DFT results

- Cd4GeS6 (Cc): HSEsol E_form -0.7 eV atom⁻¹
- Ge8Te7S (R3m): HSE06 with spin-orbit coupling where it matters, averaged at 300 K, over all directions HSE06 mean hole effective mass mh* 0.30 m_0
- Ba6Ge2O (P21/c), interstitial Mg atom (Mg(i)): the study of a defect (r²SCAN, against HSE06's band edges) ΔHf of the defect at EF = E_VBM + Eg/2 in its most favorable growth limit 1.30 eV, ΔEf of the interstitial (EF at mid-gap, μ of the pure element) 1.01 eV
- Bi6MoO12 (R-3): HSE06 calculated Eg^dir 2.89 eV
- Cs2Cu2TiTe4 (C222): HSE06 calculated band gap Eg 1.6 eV
- (130) YMg2Pt surface (Cmcm): r²SCAN vacuum work function 3.6 eV
- YMgSn2 (I-42m): r²SCAN mean energy for a set of vacant lattice sites 1.11 eV
- (22-3) Mg3Hg2Se5 surface (C2): r²SCAN+rVV10 surface energy γ 0.5 J m-2
- Ca3Al8IrO16 (Cm): r²SCAN average volume per atom 10 Å^3/atom
- Sr2LaGaO5 (Ima2): an estimate of Ce³⁺'s light (r²SCAN+U ΔSCF and a learned potential's force constants, scaled to measurement) est. Ce(III) 5d-to-4f transition energy in emission 2.53 eV
- Er2Te4O11 (C2/c): r²SCAN elastic shear modulus 44 GPa, E-modulus 107 GPa
- CeAg2In (Fm-3m), neutral In monovacancy (V(In)): r²SCAN change in net spin moment caused by a single vacancy 0.13 μB
- (110) Co2SiO4 surface (Imma): r²SCAN surface energy γ 1.2 J m-2
- Ba2CoO4 (Pnma): HSE06 calculated band gap Eg 3.2 eV
- U2RhSi3 (P6/mmm): r²SCAN magnetization M 0.0 Bohr magnetons per atom
- RuBe3 (I4/mmm): r²SCAN average volume per atom 9 Å^3/atom
- (001) Y2Ti2O5S2 surface (I4/mmm): HSE06, as a correction to r²SCAN E_vac − EC (HSE06) 4.93 eV, HSE06 ionization potential of the most stable surface 6.91 eV
- Ga8GeSi7O28 (P1): r²SCAN average volume per atom 11 Å^3/atom
- Sc2GeTe4 (C2/m), As incorporated on the Te sublattice (As(Te)): a hydrogen-like model (on r²SCAN+rVV10's band mass) (remark: a hydrogen-like estimate) acceptor transition level relative to the valence band maximum 0.00 eV, depth of the defect's deepest level from the nearer band edge 0.00 eV
- BaMn2V2O8 (I41/acd): r²SCAN+U E_form -2.6 eV atom⁻¹
- wolframite InNbO4: PBE0 calculated band gap Eg 5.6 eV
- (10-10) Lu2Mn12P7 surface (P-6): PET-MAD adsorption energy of intact H2 from a machine-learned potential, with geometries optimized by the same potential -1.02 eV
- Mg3PtAl3Ge2 (P-62m): r²SCAN magnetization M 0.0 Bohr magnetons per atom
- (100) anti-Th3P4-type Gd4Sb3 surface: r²SCAN (remark: on the second side of (100), nearest to Gd) E_ads(dissociated H2, adjacent fragments, r2SCAN) -1.63 eV
- Mn3Co4Al (I4/mmm), (001) surface: r²SCAN surface energy γ 2.2 J m-2
- Na2Mg5InSn2 (P63/mmc): r²SCAN magnetization M 0.0 Bohr magnetons per atom
- MoSeS (P-3m1), N incorporated on the S sublattice (N(S)): r²SCAN+rVV10, against HSE06's band edges acceptor transition level relative to the valence band maximum 0.21 eV, depth of the defect's deepest level from the nearer band edge 0.21 eV, defect emission peak energy 1.04 eV, classical energy barrier to non-radiative capture at the defect 5.75 eV
- Sm3TmO6 (Ia-3): r²SCAN+rVV10 (remark: 4f moments left out) magnetization M 0.0 Bohr magnetons per atom
- Sc3IrO6 (R-3): r²SCAN magnetization M 0.0 Bohr magnetons per atom
- (107) Hf2Zn surface (I4/mmm): r²SCAN surface energy γ 2.0 J m-2
- RbSmGeSe4 (P212121): G0W0 from r²SCAN (remark: 4f levels left out) calculated G0W0 band gap 3.16 eV; vs observed: band gap 2.2 eV
- BiGa2S4 (P4/nnc): r²SCAN+rVV10 E_form -0.7 eV atom⁻¹